First-principles data

TaP (P-6m2, No. 187), +2.4% equibiaxial strain in (0001)
functional: PET-OMat-S (machine-learned potential)
atomic volume: 16 A^3/atom

NaYbSe$_{2}$ (R-3m, No. 166)
functional: DFT-PBE
atomic volume: 25 A^3/atom
lab value: volume = 24.67 Å³/atom (298 K, diffraction)

Ge$_{2}$Sb$_{2}$Te$_{5}$ (Cm, No. 8), -1% equibiaxial strain in (001)
functional: MACE-MPA-0 (machine-learned potential)
atomic volume: 32 A^3/atom

NiFe (C2/m), -1.5% biaxial strain in the (001) plane
functional: SevenNet-l3i5 (machine-learned potential)
atomic volume: 11 A^3/atom
lab value: unstrained NiFe (P4/mmm): volume = 11.49 Å³/atom (diffraction)

SrCuPt (Imma)
functional: DFT-PBE
atomic volume: 20 A^3/atom

CoPt (Pmma, No. 51)
functional: MACE-MPA-0 (machine-learned potential)
atomic volume: 13 A^3/atom
lab value: CoPt (P4/mmm): volume = 13.34 Å³/atom (diffraction)

ordered Ge$_{0.75}$Si$_{0.25}$O$_{2}$ (P2, No. 3)
functional: DFT-PBEsol
atomic volume: 9 A^3/atom

ordered Ta$_{0.5}$Nb$_{0.5}$N (P-6m2, No. 187)
functional: PET-OMat-S (machine-learned potential)
atomic volume: 11 A^3/atom

HfSi$_{3}$C$_{4}$ (P3m1, No. 156)
functional: GFN1-xTB (tight binding)
atomic volume: 13 A^3/atom

In3GaTe4 (P3m1)
functional: PBE+D3(BJ)
atomic volume: 34 A^3/atom

In2Ga4As5Sb (P3m1), +2% uniaxial strain along [11-20]
functional: DFT-PBE
atomic volume: 28 A^3/atom

Pt$_{2}$Ni$_{2}$SiGe$_{3}$ (Pm, No. 6), +1.5% equibiaxial strain in (010)
functional: SevenNet-0 (machine-learned potential)
atomic volume: 15 A^3/atom